Simulation summary

thortveitite-type In2Ge2O7 (space group C2/m), As substituting for In, 1 in 6
functional: B3LYP
computed largest eigenvalue gap in the neighborhood of the Fermi level: 3.578 eV
computed energy separation between the highest filled and lowest empty states: 3.578 eV
experiment: undoped In2Ge2O7 (C2/m): band gap = 4.43 eV

O9Pb3TiZr2 (space group Cm, no. 8), point defect Ag_Pb (7-fold site), 1-in-9 replacement
functional: PBEsol
computed largest eigenvalue gap in the neighborhood of the Fermi level: 2.547 eV
computed energy separation between the highest filled and lowest empty states: 0.227 eV

Ag2Ga2S3Te (space group C2), P substituting for S (site 1 of 2), 1 in 12
functional: DD-r²SCANH
computed largest eigenvalue gap in the neighborhood of the Fermi level: 1.191 eV
computed energy separation between the highest filled and lowest empty states: 0.000 eV
maximum local spin moment: 0.216 μB

HfLi2O6Te (space group R3, no. 146), point defect N_O (4-fold site), 1-in-24 replacement
functional: optB88-vdW
remark: doubtful
computed largest eigenvalue gap in the neighborhood of the Fermi level: 1.603 eV
experiment: undoped HfLi2O6Te (R3): band gap = 3.98 eV (powder)

AgBaLaS3 (space group P21/m, no. 11), point defect V_La⁰, 24-atom supercell
functional: r²SCAN+D3(BJ)
computed largest eigenvalue gap in the neighborhood of the Fermi level: 1.674 eV
computed energy separation between the highest filled and lowest empty states: 0.000 eV

AlAs2Ga (space group P3m1, no. 156), point defect V_Al⁰ (site 2 of 3), 36-atom supercell
functional: r²SCAN
remark: doubtful
computed largest eigenvalue gap in the neighborhood of the Fermi level: 0.802 eV

Ag4Ge2HgS7 (space group Cc, no. 9), point defect Si_Ge (site 1 of 2), 1-in-4 replacement
functional: DD-r²SCANH
computed largest eigenvalue gap in the neighborhood of the Fermi level: 1.852 eV
computed energy separation between the highest filled and lowest empty states: 1.852 eV

monoclinic AgCNS, point defect Bi_S, 1-in-8 replacement
functional: HSE06
computed largest eigenvalue gap in the neighborhood of the Fermi level: 1.528 eV
computed energy separation between the highest filled and lowest empty states: 1.078 eV
net spin magnetization integrated over the cell: 1 μB
maximum local spin moment: 0.151 μB
experiment: AgCNS (C2/c): band gap = 3.4 eV (powder, nanostructure, diffuse reflectance)

indium vanadate-V, point defect C_O (4-fold site), 1-in-32 replacement
functional: HSE06
remark: doubtful: the cells may differ in a second way, such as a distortion that only some of them made, so their differences needn't come from the stated change
computed largest eigenvalue gap in the neighborhood of the Fermi level: 2.212 eV
computed energy separation between the highest filled and lowest empty states: 2.212 eV

tribarium silicate (space group I4/mcm, no. 140), point defect Mn_Si, 1-in-4 replacement
functional: PBE0
computed largest eigenvalue gap in the neighborhood of the Fermi level: 3.819 eV
computed energy separation between the highest filled and lowest empty states: 3.819 eV
net spin magnetization integrated over the cell: 3 μB
maximum local spin moment: 2.454 μB

orthorhombic lanthanum gallate (space group Pnma, no. 62), point defect In_Ga, 1-in-8 replacement
functional: PBEsol
computed largest eigenvalue gap in the neighborhood of the Fermi level: 3.531 eV
computed energy separation between the highest filled and lowest empty states: 3.531 eV
experiment: undoped LaGaO3 (orthorhombic perovskite, Pnma): band gap = 4.4 eV

CoH6Rb3 (space group Fm-3m, no. 225)
functional: PBEsol
computed largest eigenvalue gap in the neighborhood of the Fermi level: 1.897 eV
computed energy separation between the highest filled and lowest empty states: 1.897 eV

Hf3O8Zr (space group P-42m, no. 111)
functional: PBEsol
computed largest eigenvalue gap in the neighborhood of the Fermi level: 4.371 eV
computed energy separation between the highest filled and lowest empty states: 4.371 eV

digallium pentatelluride (space group I4/m, no. 87), point defect Sc_Ga, 1-in-8 replacement
functional: DD-r²SCANH
computed largest eigenvalue gap in the neighborhood of the Fermi level: 1.608 eV
computed energy separation between the highest filled and lowest empty states: 1.608 eV
experiment: Ga2Te5 (I4/m): smallest direct gap = 1.36 eV (film, optical absorption corrected for scattering)

BeSeTeZn (space group R3m, no. 160), point defect Sb_Se, 1-in-7 replacement
functional: HSE06
computed largest eigenvalue gap in the neighborhood of the Fermi level: 2.348 eV

AuAsS4 (space group P-1), Sb substituting for S (site 1 of 4), 1 in 24
functional: rVV10
computed largest eigenvalue gap in the neighborhood of the Fermi level: 0.484 eV
computed energy separation between the highest filled and lowest empty states: 0.000 eV

AsBaO6Sb (space group P312, no. 149), point defect V_O⁰, 27-atom supercell
functional: DSH
computed largest eigenvalue gap in the neighborhood of the Fermi level: 4.920 eV
computed energy separation between the highest filled and lowest empty states: 4.920 eV

S4SnTi (space group P2221, no. 17), point defect S_Sn⁰, 24-atom supercell
functional: GW (G0W0 from r²SCAN)
computed largest eigenvalue gap in the neighborhood of the Fermi level: 1.924 eV
computed energy separation between the highest filled and lowest empty states: 1.924 eV

SiO2 (space group P-1), Mg substituting for Si (site 2 of 2), 1 in 12
functional: PBEsol+D3(BJ)
computed largest eigenvalue gap in the neighborhood of the Fermi level: 4.860 eV
computed energy separation between the highest filled and lowest empty states: 0.225 eV
experiment: SiO2 (P3221): optical gap = 8.5 eV (the onset of absorption, not the exciton's peak, at 80 K, by optical absorption, on a single crystal)

InTaO4 (space group Pnc2), Ga substituting for In, 1 in 4
functional: HSE06
computed largest eigenvalue gap in the neighborhood of the Fermi level: 5.163 eV
computed energy separation between the highest filled and lowest empty states: 5.163 eV

Cd2SnSi2O8 (space group C2/m), neutral O interstitial, 26-atom cell
functional: r²SCAN+rVV10
computed largest eigenvalue gap in the neighborhood of the Fermi level: 1.408 eV
computed energy separation between the highest filled and lowest empty states: 1.408 eV

Mg2O4Pd (space group Cmmm, no. 65), point defect Cu_Pd, 1-in-4 replacement
functional: HSE06
computed largest eigenvalue gap in the neighborhood of the Fermi level: 1.762 eV
computed energy separation between the highest filled and lowest empty states: 1.762 eV
net spin magnetization integrated over the cell: 1 μB
maximum local spin moment: 0.468 μB

Al7As3P4 (space group Cm, no. 8), point defect C_As (site 1 of 3), 1-in-6 replacement
functional: r²SCAN
computed largest eigenvalue gap in the neighborhood of the Fermi level: 1.565 eV
computed energy separation between the highest filled and lowest empty states: 0.000 eV

MgSn4Te5 (space group C2/m, no. 12), point defect V_Sn⁰ (site 1 of 2), 30-atom supercell
functional: HSE06
computed largest eigenvalue gap in the neighborhood of the Fermi level: 0.559 eV
computed energy separation between the highest filled and lowest empty states: 0.000 eV